tetragonal Li$_4$BN$_5$ (space group P4/mmm) by GGA-PBE -> net magnetization 0.00 μB per atom
BaCu6As2 (space group P4/mmm) by r2SCAN meta-GGA -> compression modulus 76 GPa
BaMg4SiAs2 (space group R-3m) by r²SCAN+rVV10 -> enthalpy of formation -0.80 eV/atom
orthorhombic V$_2$BeB$_2$ (space group Immm) by r2SCAN meta-GGA -> mean atomic volume 8.7 Å³ per atom
tetragonal K$_3$O(N$_3$) (space group P4/mmm) by r²SCAN+rVV10 -> crystallographic density D$_x$ 2.00 g/cc, ΔE vs. competing phases 77 meV atom⁻¹, atomization energy per atom 3.44 eV/atom
orthorhombic PbFeO(BO$_3$) (space group Pnma) by r2SCAN meta-GGA -> highest magnetic moment on any atom 3.83 μB, saturation magnetisation μ_0M_s 0.00 T, magnetic energy difference ΔE = E$_{other}$ − E$_{FM}$ (lowest-energy other order) -76 meV per magnetic atom
tetragonal Li$_2$CuTaSe$_4$ (space group P$\bar{4}$2m) by DD-r²SCANH with spin-orbit coupling -> DD-r2SCANH minimum direct gap minus fundamental gap 0.38 eV
Cs2PbSn (space group Pmmn) by r2SCAN meta-GGA -> crystallographic density D$_x$ 4.88 g/cc, atomization energy per atom 2.26 eV/atom
trigonal PbI$_2$ (space group P3m1) by GGA-PBE -> crystallographic density D$_x$ 5.15 g/cc, ΔE vs. competing phases -674 meV atom⁻¹, atomization energy per atom 2.53 eV/atom [expt.: PbI2 (P-3m1): cohesive energy 139.7 kcal/mol; PbI2 (hexagonal, layered, P-3m1): density 6.2 g/cm³]
orthorhombic Tl$_2$NbVO$_6$ (space group Imm2) by r2SCAN meta-GGA -> calculated bandgap 0.48 eV
orthorhombic Ca$_2$MnCuSi$_2$ (space group Pccm) by r2SCAN meta-GGA -> crystallographic density D$_x$ 3.53 g/cc, ΔE vs. competing phases 31 meV atom⁻¹, atomization energy per atom 3.89 eV/atom, electronic DOS g(E$_F$) 0.27 per eV per atom
monoclinic Ti$_5$Sn$_2$S$_{12}$ (space group P2/m) by GGA-PBEsol -> net magnetization 0.00 μB per atom
tetragonal AgYTe$_2$ (space group P$\bar{4}$2$_1$m) by GGA-PBE -> crystallographic density D$_x$ 6.26 g/cc, ΔE vs. competing phases -7 meV atom⁻¹, atomization energy per atom 3.82 eV/atom [expt.: density 6.45 g/cm³ (tetragonal, AgGdTe2 type, X-ray)]
tetragonal LaOs$_4$B$_4$ (space group P4$_2$/n) by r2SCAN meta-GGA -> crystallographic density D$_x$ 13.47 g/cc, ΔE vs. competing phases -32 meV atom⁻¹, atomization energy per atom 7.23 eV/atom, electronic DOS g(E$_F$) 0.68 per eV per atom
L21 Ir$_2$MnGa by r2SCAN meta-GGA -> r2SCAN saturation magnetization μ_0M_s 0.00 T
Cs2PtTe2 (space group Immm) by r²SCAN+rVV10 -> enthalpy of formation -0.98 eV/atom
CsBrO3 (space group R3m) by r2SCAN meta-GGA -> mean atomic volume 20.2 Å³ per atom
tetragonal Sr$_2$MgWO$_6$ (space group I4/m) by HSE06 hybrid DFT -> calculated bandgap 4.49 eV [expt.: optical gap 3.6 eV (at room temperature, from the onset of optical absorption)]
tetragonal K$_2$MnOF$_4$ (space group P4/mmm) by r²SCANh -> mean atomic volume 15.6 Å³ per atom
ZnBeSe2 (space group I-42d) by HSE06 hybrid DFT -> calculated bandgap 3.57 eV
orthorhombic CsSmZnTe$_3$ (space group Cmcm) by the free ion's multiplets -> theoretical free-ion effective moment per f ion at 300 K 1.6 μB
akatoreite (Mn$_9$Al$_2$Si$_8$O$_{24}$(OH)$_8$) by r²SCAN+U+rVV10 (remark: the magnetic order is undecided) -> highest magnetic moment on any atom 4.25 μB, saturation magnetisation μ_0M_s 0.10 T, magnetic energy difference ΔE = E$_{other}$ − E$_{FM}$ (lowest-energy other order) -10 meV per magnetic atom
cubic CaPbFe$_2$O$_6$ (space group Fm$\bar{3}$m) by r²SCAN+rVV10 -> highest magnetic moment on any atom 3.07 μB, saturation magnetisation μ_0M_s 0.81 T, absolute value of the spin polarization at E$_F$ 0.0 %, magnetic energy difference ΔE = E$_{other}$ − E$_{FM}$ (lowest-energy other order) 6 meV per magnetic atom
monoclinic KTl$_2$AsCl$_6$ (space group C2/m) by r²SCAN+rVV10 -> crystallographic density D$_x$ 4.07 g/cc, ΔE vs. competing phases 34 meV atom⁻¹, atomization energy per atom 2.93 eV/atom
cubic Sr$_3$AsCl$_3$ (space group Pm$\bar{3}$m) by r2SCAN meta-GGA -> net magnetization 0.00 μB per atom
TiNi6Si (space group Fm-3m) by r2SCAN meta-GGA -> compression modulus 226 GPa
Y2Co17 (space group R-3m) by r2SCAN meta-GGA -> mean atomic volume 12.6 Å³ per atom
rhombohedral KAl(CO$_3$)$_2$ (space group R$\bar{3}$m) by r²SCAN+rVV10 -> mean atomic volume 10.9 Å³ per atom
tetragonal Li$_3$BAs$_2$Se$_8$ (space group P$\bar{4}$) by r2SCAN meta-GGA -> crystallographic density D$_x$ 4.13 g/cc, ΔE vs. competing phases 77 meV atom⁻¹, atomization energy per atom 3.12 eV/atom
orthorhombic Na$_2$PdP$_2$ (space group Pbca) by r²SCAN+rVV10 -> enthalpy of formation -0.56 eV/atom
trigonal SrCa$_2$N$_2$ (space group P$\bar{3}$m1) by r²SCAN with spin-orbit coupling -> E$_{inv}$ (r2SCAN, negative for inverted bands) 2.23 eV
hexagonal CeNiAs (space group P$\bar{6}$m2) by the free ion's multiplets -> theoretical free-ion effective moment per f ion at 300 K 2.6 μB